First-principles data

According to LDA, a neutral H interstitial in HfTaNbC3 (space group P3m1) (24-atom cell, from the pure elements) (remark: doubtful: it includes the strain energy of another functional's geometry) has a formation energy of 1.1 eV.
According to PBE0@PBE, a sheet of PbSnO2 (space group P4mm) (3 layers) has a calculated smallest direct gap of 1.681 eV.
At the PET-OMat-S (machine-learned potential) level, Mn substituting for Fe in tetragonal Fe2B (space group I4/mcm) (1 in 16) shows a substitution energy of 0.0 eV.
According to rev-vdW-DF2, Nb2TiVO8 (space group Cm) has a calculated band gap of 0.0 eV.
According to HSE, a 2D sheet of BiSbSeTe2 (space group R3m, No. 160) (3-layer) has a calculated smallest direct gap of 0.520 eV.
According to PBE+D3(BJ), ordered Ta0.5Nb0.5WSe1.5S2.5 (space group Pm, No. 6) has a density of states within about 0.4 eV of the Fermi level of 0.365 states/eV per atom and an energy of mixing from TaNbW2Se8 and TaNbW2S8 in the Pmm2 structure of -3.481 meV/atom.
At the WC level, AgAl3 (space group P4/mmm, No. 123) ((001) biaxial strain, ε∥ = -1%) shows a density of states within about 0.4 eV of the Fermi level of 0.344 states/eV per atom.
According to HSE, the point defect Te_{Br} (5-fold site) in tetragonal AuBr3Cs perovskite (substitution level 1/18) has a calculated widest gap near the Fermi level of 1.206 eV, a calculated gap between filled and empty levels of 0.000 eV, a net spin moment of the cell of 1 μB and a largest spin moment on one atom of 0.394 μB. Measurements on undoped AuBr3Cs (I4/mmm) find a band gap of 1.6 eV (optical measurement).
According to GGA-PBE, the (100) facet of ordered Sn0.5Si0.5O2 (space group Pmn21, No. 31) (film thickness 5.9 Å) has an ionization potential of 7.6 eV.
According to GGA-PBEsol, B6Ba3Ge2O16 (space group P-1, No. 2) has a formation energy of -2.6 eV/atom.
At the GGA-PBEsol level, the (11-20) facet of ordered Cd0.5Hg0.5S0.5Te0.5 (space group R3m, No. 160) (film thickness 8.7 Å) shows an ionization potential of 5.4 eV.
At the r²SCAN level, the (010) facet of In2N5Sc2Y (space group Imm2, No. 44) (film thickness 4.6 Å) shows an electron affinity of 2.7 eV.
According to PBE+D3(BJ), ordered WS1.5Se0.5 (space group Cm, No. 8) (remark: doubtful) has an electron effective mass of 0.50 m_e.
According to GGA-PBE, C5HfN3Zr7 (space group Cm, No. 8) has a volume of 13 Å³/atom.
According to AM05, Cd4HgMgS2Se4 (space group Cm, No. 8) has a formation energy of -0.6 eV/atom.
According to WC, GeO4Ti (space group Cmmm, No. 65) has a calculated smallest direct gap of 1.124 eV.